DFT results

With MS-B86bl, we obtain for Ca3LaFe4C4 (I4mm) (-0.5% biaxial strain in the (100) plane) a density of electronic states g(E) within roughly 0.4 eV on either side of the Fermi level of 0.722 states/eV per atom.
With r2SCAN, we obtain for Au6Sb3TeSe2 (Cm) a computed Eg of 0.00 eV.
With r²SCAN+D4, we obtain for PNO (P32) a lowest optical-branch frequency at the BZ center (negative for an imaginary mode) of 170.2 cm^-1, an average electronic part of the relative permittivity of 3.285, a n_avg (long-wavelength limit, mean over directions) of 1.812 and a birefringence Δn (ne − no) of 0.030.
With HSE06, we obtain for Cd2MgSSe2 (P3m1) a V/N of 26.9 A^3/atom.
With LDA, we obtain for Sr2SiGeO6 (P21) a hole effective mass (harmonic mean over directions) of 4.114 m0.
Calculations on Cs3RbAs4H4 (P1) (at 1 GPa) with HSE06 yield a computed Eg of 1.23 eV.
With LDA, we obtain for MgYInSiO6 (R3) a hole effective mass (harmonic mean over directions) of 2.444 m0, a Hill shear modulus of 97.74 GPa, a Young's modulus (Voigt–Reuss–Hill average) of 248.3 GPa, a maximum phonon frequency at Γ (simulation cell) of 764.0 cm^-1, a mixing enthalpy with respect to R-3 MgY2SiO6 and R-3 MgIn2SiO6 of 14.36 meV/atom and a VRH Poisson's ratio of 0.270.
Calculations on B11 TiAu with PBEsol yield a V/N of 16.4 A^3/atom. In the lab, TiAu (Pm-3m) shows a volume of 17.23 Å³/atom (diffraction).